Calculated properties

* FeCo5Pt6 (Cmmm), -1.5% biaxial strain in the (001) plane: EAM (force field) volume 12.7 Å³/atom
* orthorhombic ZnSO4 (anhydrous zinc sulfate) (Pnma): PBEsol (remark: doubtful: the cell may not be fully relaxed) volume 11.4 Å³/atom [experiment: volume 11.55 Å³/atom (diffraction)]
* rhombohedral MgCdZn3Se5 (R3m): r2SCAN volume 24.6 Å³/atom
* monoclinic TiNb2TaO8 (Pm), biaxially strained by +0.8% in the (010) plane: r2SCAN volume 11.6 Å³/atom
* tetragonal In3PAs2 (I-4m2): PBE volume 28.3 Å³/atom
* monoclinic Li3Ni4SbO8 (C2/m): PBE+U volume 9.6 Å³/atom
* orthorhombic Ta3WO8 (Cmmm): PET-OMAD-S (machine-learned potential) volume 11.5 Å³/atom
* monoclinic In2CuSn (Pm): PBEsol volume 21.6 Å³/atom
* Ga6BSi2 (P-62m): r2SCAN volume 15.9 Å³/atom
* rhombohedral Sr2BN2Br (R-3m), biaxially strained by -1% in the (0001) plane: PBEsol volume 21.0 Å³/atom
* cubic LiCuZr4S8 (F-43m): PBEsol volume 19.9 Å³/atom
* chalcopyrite CdSnAs2 (I-42d): r2SCAN volume 28.4 Å³/atom
* monoclinic Ag6STeI2 (C2), under uniaxial strain of -1.5% in the [001] direction: PET-OMAD-S (machine-learned potential) volume 24.8 Å³/atom
* tetragonal Si2GeSn (P-4m2), under uniaxial strain of -2% in the [001] direction: r2SCAN volume 24.0 Å³/atom
* B-Nb2O5 (C2/c), -0.8% uniaxial strain along [010]: PBEsol volume 12.0 Å³/atom [experiment: unstrained Nb2O5 (C2/c): volume 11.91 Å³/atom (diffraction)]
* orthorhombic WMo2Si6 (C222), biaxially strained by -1.5% in the (001) plane: PBEsol volume 13.0 Å³/atom